We ran r²SCAN on a nanosheet of CuI6Zn2 (keeping the CuNi2I6 lattice) (remark: doubtful) and found that its largest spin moment on one atom is 0.348 μB.
We ran r²SCAN on Cu2NiInF7 (space group Imma) and found that its largest spin moment on one atom is 1.750 μB.
When Mn2O7V2 (alpha, triclinic, P-1) is measured, the ordered moment is 5.19 μB (single crystal, for Mn, 4 K, single-crystal neutron diffraction refinement). When beta-Mn2O7V2 is calculated with PBE+U, the largest spin moment on one atom is 4.645 μB.
We ran GGA-PBE on CrNi10Pt2V3 (space group Pmm2, No. 25) and found that its largest spin moment on one atom is 1.770 μB.
When AlBa4FeNb2O12 (space group Amm2, No. 38) (+4.5% uniaxial deformation along [010], cell otherwise fixed) is calculated with PBEsol+U, the largest spin moment on one atom is 4.209 μB.
Experimentally, I2Ni (R-3m) has an ordered moment of 1.6 μB (for Ni, 4.2 K, neutron diffraction). When CdCl2-type I2Ni is calculated with vdW-DF-C09 (remark: not the ground state), the largest spin moment on one atom is 1.208 μB.
We ran GGA-PBEsol on F6Li2Mn (space group P-3m1, No. 164) and found that its largest spin moment on one atom is 2.721 μB.
We ran PBEsol0 on Cd5MnS5Se (space group P3m1, No. 156) (at p = 0.5 GPa) and found that its largest spin moment on one atom is 4.397 μB.
We ran HSE03 on BrMn2P (space group P3m1, No. 156) and found that its largest spin moment on one atom is 4.025 μB.
In experiments on F3KMn (Pm-3m), the ordered moment is 5 μB (perovskite, for Mn). We ran GGA-PBEsol on cubic perovskite F3KMn and found that its largest spin moment on one atom is 4.367 μB.
When CuMnO2 (P-1) is measured, the ordered moment is 3.03 μB (triclinic low-temperature crednerite (C-1 setting), for Mn, 4 K, neutron powder diffraction). We ran GGA-PBE on CuMnO2 (space group P-1) and found that its largest spin moment on one atom is 3.439 μB.
We ran HSE on a nanosheet of CrGeTe3 (strained +2.4% along both in-plane axes) and found that its largest spin moment on one atom is 3.483 μB.
When FeMg3O8Si2 (space group Pmc21, No. 26) is calculated with r²SCAN, the largest spin moment on one atom is 3.660 μB.
We ran HSE on MnO4V (space group Pmn21, No. 31) ([100]–[001] shear strain: +6.75%) and found that its largest spin moment on one atom is 2.674 μB.
When GaLi2Mn3O8 (space group R-3m, No. 166) is calculated with HSE, the largest spin moment on one atom is 2.642 μB.
We ran TPSS on HfNbO8Ti2 (space group C222, No. 21) and found that its largest spin moment on one atom is 0.296 μB.
When MgMn (space group Pm-3m, No. 221) is calculated with WC (remark: not the ground state), the largest spin moment on one atom is 3.237 μB.
When Cd3Cr4F6O6 (space group I-43m, No. 217) is calculated with r²SCAN, the largest spin moment on one atom is 2.960 μB.
We ran GGA-PBE on La2FeAlO6 (space group P4/mmm) (remark: doubtful) and found that its largest spin moment on one atom is 2.053 μB.
When Ce2Cl2MnN2 (space group I4/mmm, No. 139) (uniaxial strain ∥ [001]: +1%) is calculated with GGA-PBEsol, the largest spin moment on one atom is 0.495 μB, the energy relative to the unstrained cell is 0.099 meV/atom and the uniaxial stress, positive in tension is 0.380 GPa.
We ran r²SCAN on Ag3NiB3O7 (space group P-1) and found that its largest spin moment on one atom is 1.700 μB.
We ran GGA-PBEsol on MgCd2MnS4 (space group Pm) (+1.8% shear strain between [100] and [001]) and found that its largest spin moment on one atom is 4.236 μB, its energy relative to the unstrained cell is 0.345 meV/atom and its shear stress is 0.264 GPa.
We ran PBE+U on CuF5Mn (space group P21/c, No. 14) and found that its largest spin moment on one atom is 3.930 μB.
When AgCoCu6 (space group P4/mmm, No. 123) (biaxial ε∥ = -1%, (001) plane) is calculated with GGA-PBE, the largest spin moment on one atom is 1.385 μB and the energy relative to the unstrained cell is 1.575 meV/atom.
When Co4NbTa (space group P-6m2, No. 187) (biaxial ε∥ = +1.2%, (0001) plane) is calculated with GGA-PBEsol (remark: doubtful), the largest spin moment on one atom is 1.004 μB and the mean in-plane stress, positive in tension is 5.110 GPa.
We ran GGA-PBE on As4Co8Ni4P (space group I4/m, No. 87) and found that its largest spin moment on one atom is 0.010 μB.
When NiSO3F (space group P21/c) is calculated with PBE+U, the largest spin moment on one atom is 1.800 μB.
We ran GGA-PBE on Cu2O6SnTi (space group R3, No. 146) and found that its largest spin moment on one atom is 0.649 μB.
As measured, BaMnO3 (P63/mmc) has an ordered moment of 1.31 μB (for Mn, 1.7 K, neutron powder diffraction). We ran rSCAN on 2H-BaMnO3 (space group P63/mmc, No. 194) (remark: not the ground state) and found that its largest spin moment on one atom is 2.795 μB.
When Ag2CoO4Sn (space group C2/m, No. 12) (ferromagnetic order) is calculated with HSE03, the largest spin moment on one atom is 2.628 μB.
We ran rev-vdW-DF2 on CuNi3O4 (space group Fmmm, No. 69) and found that its largest spin moment on one atom is 1.197 μB.
When ClNdO (space group Cmme, No. 67) (uniaxial strain ∥ [100]: -2%) is calculated with GGA-PBE, the largest spin moment on one atom is 2.826 μB, the energy relative to the unstrained cell is 2.860 meV/atom and the uniaxial stress, positive in tension is -2.380 GPa.